tetragonal K2Pd4P3 (I-4m2), (001) face; DFT-r2SCAN; γ_surf: 0.39 J/m2
tetragonal KFe2As2 (I4/mmm); DFT-r2SCAN; bulk modulus K: 36 GPa; vs measured: bulk modulus = 40 GPa (tetragonal ThCr2Si2-type, powder, 300 K, high-pressure synchrotron XRD)
monoclinic CaCu2Sn2 (C2/m); r²SCAN+rVV10; crystallographic density Dx: 6.45 g/cm³; energy above the lowest-energy combination of other phases: -16 meV atom⁻¹; cohesive energy: 3.84 eV/atom; total DOS at the Fermi energy: 0.34 per eV per atom
Ruddlesden–Popper Sr3Sn2O7 (Cmc21); DFT-HSE06; calculated energy band gap: 4.12 eV
monoclinic NpRu6Al5 (C2/m); DFT-r2SCAN; atomic volume: 14.2 A^3/atom
hexagonal Ti5Ga3O (P63/mcm); DFT-r2SCAN; shear modulus: 96 GPa; modulus of elasticity: 236 GPa
trigonal YIr2O6 (P-31m); DFT-r2SCAN; shear modulus: 56 GPa; modulus of elasticity: 152 GPa
Ag2CrO4 (Pnma); r²SCAN+rVV10; bulk modulus K: 74 GPa; vs measured: bulk modulus = 52 GPa (powder, 295 K, X-ray diffraction in a diamond-anvil cell to 3.5 GPa)
hexagonal CuAs (P63/mmc); linear response in r²SCAN; λep: 0.83
cubic La3PbC (Pm-3m); r²SCAN+rVV10; bulk modulus K: 66 GPa
orthorhombic PrRe4Si2 (Cmmm); DFT-r2SCAN; width of the spectral range with hyperbolic behavior: 0.00 eV; C*ab: 5; lightness index L*: 71; CIE a*: 1; b*: -5; lowest plasma energy ħω_p over all polarisations: 2.22 eV
cubic Cs12K3Au4 (Im-3m); revTPSS; net magnetization: 0.00 μB/atom
tetragonal Al2SiS (I-42d); DFT-HSE06; calculated minimum direct energy gap: 2.14 eV; crystallographic density Dx: 2.19 g/cm³; energy above the lowest-energy combination of other phases: 72 meV atom⁻¹
tetragonal Zn3MnFe8O16 (P-4m2); Boltzmann equation in r²SCAN+U (remark: without scattering by spins); κL,max/κL,min (r2SCAN+U, 300 K): 1.01; lowest directional κL at 300 K (r²SCAN+U): 18.04 W m-1 K-1; average lattice thermal conductivity at 300 K from the Boltzmann transport equation with r2SCAN+U: 18.10 W m-1 K-1
tetragonal LuCuAs2 (P4/nmm); phonons alone in PBEsol, at 300 K; 300 K mean free path of conduction electrons: 10.5 nm
AcRh6Sn4 (P-6m2); Eliashberg theory (on r²SCAN's linear response, with PBEsol's spin-orbit correction); Sommerfeld constant from r2SCAN with any spin-orbit coupling correction included: 11.77 mJ/(mol K²); superconducting transition temperature from anisotropic Eliashberg theory in r2SCAN, including any correction for spin-orbit coupling: 0.0 K; λep: 0.23; isotropic Eliashberg Tc: 0.0 K; λep⟨(ħω)²⟩ in r²SCAN, including any correction for spin–orbit coupling: 53 meV²; logarithmic average phonon frequency ω_log in r2SCAN, including any spin-orbit correction: 12.4 meV
tetragonal PrFe4B4 (P42/n), (100) face; DFT-r2SCAN; vacuum work function: 2.84 eV
monoclinic Pd5Se2 (C2/c); DFT-r2SCAN; ρel-ph (T = 300 K, lowest-resistivity direction): 92.53 μΩ-cm
tetragonal Zn3CoFe8O16 (P-4m2); r²SCAN+U; Λ50 (r2SCAN+U phonon BTE, 300 K): 201.1 nm; four-phonon contribution to the total scattering rate of heat-carrying phonons at 300 K (BTE, r2SCAN+U): 4.5 %
Ca2ScO3 (Immm); vdW-DF-cx; atomic volume: 12.4 A^3/atom
Mo6Fe6C (Fd-3m); DFT-r2SCAN; E_form: 0.04 eV/atom
MgB4 (Pnma), temperature: 900, bands: hse06, carriers: electrons, doping: 19; strained cells' stresses (r²SCAN); longitudinal elastic constant supplied to AMSET: 324 GPa
tetragonal MgIn2SnSb4 (I-42m); r²SCAN, on the structure from HSEsol, of the electrons alone, at long wavelengths; refractive index n (r2SCAN): 3.585; birefringence Δn (r2SCAN): 0.056
Mg2CdO3 (P-3m1); HSE06, of the electrons alone, at long wavelengths; double refraction: 0.013; real part of the refractive index: 1.906